DFT results

| formula | space group | case | method | result | observed |
|---|---|---|---|---|---|
| Bi2Te5 (bismuth telluride) | C2/m | - | LDA | formation enthalpy -0.01 eV atom⁻¹ | - |
| Rh-Pt-Zn compound RhPt3Zn4 | P4/mmm | - | LDA | volume 13.4 Å³ per atom | - |
| Ba4AsBr5 | Immm | - | PET-OMat-S (machine-learned potential) | formation enthalpy -2.07 eV atom⁻¹ | - |
| Sr2CdSb2 (strontium cadmium antimonide) | Cmc21 | under uniaxial strain of +1% in the [001] direction, other dimensions fixed | GGA-PBEsol | strain energy 0.341 meV atom⁻¹; σ_uniaxial (tensile > 0) 0.336 GPa | - |
| SrLaPt2P2 (strontium lanthanum platinum phosphide) | P-3m1 | - | HSE | bulk modulus K 104 GPa | - |
| LaSc2Ga2N5 (lanthanum scandium gallium nitride) | R-3m | - | GGA-PBEsol | Debye characteristic temperature from elastic data 450.3 K | - |
| beta-GaSe | P63/mmc | under uniaxial strain of +1.5% in the [1-100] direction, other dimensions fixed | GLLB-SC | calculated smallest direct gap 1.599 eV | unstrained GaSe (P63/mmc): smallest direct gap = 1.97 eV (powder, diffuse reflectance) |
| TaVC2 (tantalum vanadium carbide) | P4/mmm | - | BEEF-vdW | DOS within ~0.4 eV of E_F 0.531 states/eV per atom; maximum zone-centre vibrational frequency of the computational cell 677.2 1/cm; ΔH_mix relative to TaC (Fm-3m) and VC (Fm-3m) 44.28 meV atom⁻¹ | - |